Computed values

## ordered Al0.25In0.75N (No. 215), lattice fixed to that of ScIn3N4
MACE-MPA-0 (machine-learned potential) results
remark: without LO-TO splitting
highest phonon wavenumber at q = 0 (without LO–TO splitting): 545 cm-1

## alpha-ThSi2-type LaGe2
DFT-r2SCAN results
remark: without LO-TO splitting
highest phonon wavenumber at q = 0 (without LO–TO splitting): 202 cm-1

## La-Y-Ga-Zn compound LaYGaZn (No. 216)
HSE12 results
remark: without LO-TO splitting
highest phonon wavenumber at q = 0 (without LO–TO splitting): 146 cm-1

## CsCl-type MnPd, ε_biax = -1.2% in the (001) plane
DFT-PBEsol results
remark: not the ground state; without LO-TO splitting
highest phonon wavenumber at q = 0 (without LO–TO splitting): 214 cm-1

## gamma''-NbNi3 (I4/mmm)
DFT-r2SCAN results
remark: without LO-TO splitting
highest phonon wavenumber at q = 0 (without LO–TO splitting): 243 cm-1

## V4In3 (P6/mmm)
MACE-MPA-0 (machine-learned potential) results
remark: not the ground state; without LO-TO splitting
highest phonon wavenumber at q = 0 (without LO–TO splitting): 256 cm-1

## GaInAsSb (P3m1), +0.75% biaxial strain in the (11-20) plane
DFT-r2SCAN results
remark: without LO-TO splitting
highest phonon wavenumber at q = 0 (without LO–TO splitting): 250 cm-1

## PbGeO4 (No. 119)
PET-OMat-S (machine-learned potential) results
remark: without LO-TO splitting
highest phonon wavenumber at q = 0 (without LO–TO splitting): 692 cm-1

## VS2 (vanadium sulfide) (No. 160)
HSE06+D3(BJ) results
remark: without LO-TO splitting
highest phonon wavenumber at q = 0 (without LO–TO splitting): 484 cm-1
measured: VS2 (P-3m1): highest zone-centre phonon 390 cm⁻¹ (powder, 5 K, far-infrared absorption in a CsI pellet)

## Ru-Ir compound Ru5Ir (No. 189)
PET-MAD-S 1.6 (machine-learned potential) results
remark: without LO-TO splitting
highest phonon wavenumber at q = 0 (without LO–TO splitting): 240 cm-1

## RbBrF2 (R-3m), -1.5% biaxial strain in the (0001) plane
SevenNet-l3i5 (machine-learned potential) results
remark: doubtful: it relaxed to a cell whose proportions differ from the given one's by over 8%; without LO-TO splitting
highest phonon wavenumber at q = 0 (without LO–TO splitting): 364 cm-1

## Ag4Si (silver silicide) (No. 229)
DFT-HSE06 results
remark: without LO-TO splitting
highest phonon wavenumber at q = 0 (without LO–TO splitting): 303 cm-1

## ZnPt5P (zinc platinum phosphide) (No. 123)
PET-OMat-S (machine-learned potential) results
remark: without LO-TO splitting
highest phonon wavenumber at q = 0 (without LO–TO splitting): 322 cm-1

## Pb2ClF5 (No. 107)
DFT-PBEsol results
remark: without LO-TO splitting
highest phonon wavenumber at q = 0 (without LO–TO splitting): 457 cm-1

## Cd2SnPbGe2P2As2 (No. 1), ε_biax = -1.6% in the (100) plane
MACE-MPA-0 (machine-learned potential) results
remark: without LO-TO splitting
highest phonon wavenumber at q = 0 (without LO–TO splitting): 283 cm-1

## Al2In2N2PAs (No. 25), ε_biax = +2% in the (100) plane
MACE-MPA-0 (machine-learned potential) results
remark: doubtful: it relaxed to a cell whose proportions differ from the given one's by over 8%; without LO-TO splitting
highest phonon wavenumber at q = 0 (without LO–TO splitting): 584 cm-1

## Sn2SiC (No. 156), +2% [0001] uniaxial strain, lateral dimensions fixed
DFT (LDA) results
remark: without LO-TO splitting
highest phonon wavenumber at q = 0 (without LO–TO splitting): 528 cm-1

## Ba2BeN2 (barium beryllium nitride) (No. 139)
DFT-PBEsol results
remark: without LO-TO splitting
highest phonon wavenumber at q = 0 (without LO–TO splitting): 1179 cm-1

## La-Y-Au-Cd compound La5YAu4Cd2 (No. 107)
MACE-MPA-0 (machine-learned potential) results
remark: without LO-TO splitting
highest phonon wavenumber at q = 0 (without LO–TO splitting): 117 cm-1

## SrCd2SnSi (strontium cadmium tin silicide) (No. 107)
DFT-r2SCAN results
remark: without LO-TO splitting
highest phonon wavenumber at q = 0 (without LO–TO splitting): 305 cm-1

## Sc2RuAg2 (I4/mmm)
DFT-r2SCAN results
remark: without LO-TO splitting
highest phonon wavenumber at q = 0 (without LO–TO splitting): 300 cm-1

## MgLaPt2Zn2 (P-3m1)
vdW-DF2 results
remark: without LO-TO splitting
highest phonon wavenumber at q = 0 (without LO–TO splitting): 196 cm-1

## BiIn2SbTe6 (No. 6)
r²SCAN+D3(BJ) results
remark: without LO-TO splitting
highest phonon wavenumber at q = 0 (without LO–TO splitting): 163 cm-1

## Ga4NP2Sb (P3m1), -1% uniaxial strain along [1-100]
DFT-r2SCAN results
remark: without LO-TO splitting
highest phonon wavenumber at q = 0 (without LO–TO splitting): 602 cm-1

## Zr-Ti-Au compound Zr2TiAu (No. 123), ε_biax = +0.8% in the (100) plane
DFT-PBEsol results
remark: without LO-TO splitting
highest phonon wavenumber at q = 0 (without LO–TO splitting): 239 cm-1

## B2 PdAl (No. 221)
PET-OMAD-S (machine-learned potential) results
remark: without LO-TO splitting
highest phonon wavenumber at q = 0 (without LO–TO splitting): 237 cm-1

## SnTiSi2O7 (No. 5), lattice fixed to that of SnZrSi2O7
DFT-PBEsol results
remark: without LO-TO splitting
highest phonon wavenumber at q = 0 (without LO–TO splitting): 927 cm-1

## La3AuGa2 (P4/mmm), -2.25% biaxial strain in the (001) plane, other dimensions held
PET-OMat-S (machine-learned potential) results
remark: without LO-TO splitting
highest phonon wavenumber at q = 0 (without LO–TO splitting): 141 cm-1

## SrCaPt2Mg (Imm2), on the lattice of SrCaPt2Ga
PET-MAD-S 1.6 (machine-learned potential) results
remark: without LO-TO splitting
highest phonon wavenumber at q = 0 (without LO–TO splitting): 326 cm-1

## CoAgTe4 (cobalt silver telluride) (No. 10), P = 0.5 GPa
HISS results
remark: without LO-TO splitting
highest phonon wavenumber at q = 0 (without LO–TO splitting): 264 cm-1

## LaRhSiN (No. 129)
DFT-HSE06 results
remark: without LO-TO splitting
highest phonon wavenumber at q = 0 (without LO–TO splitting): 797 cm-1

## TiSi2C3 (No. 186)
DFT-r2SCAN results
remark: without LO-TO splitting
highest phonon wavenumber at q = 0 (without LO–TO splitting): 873 cm-1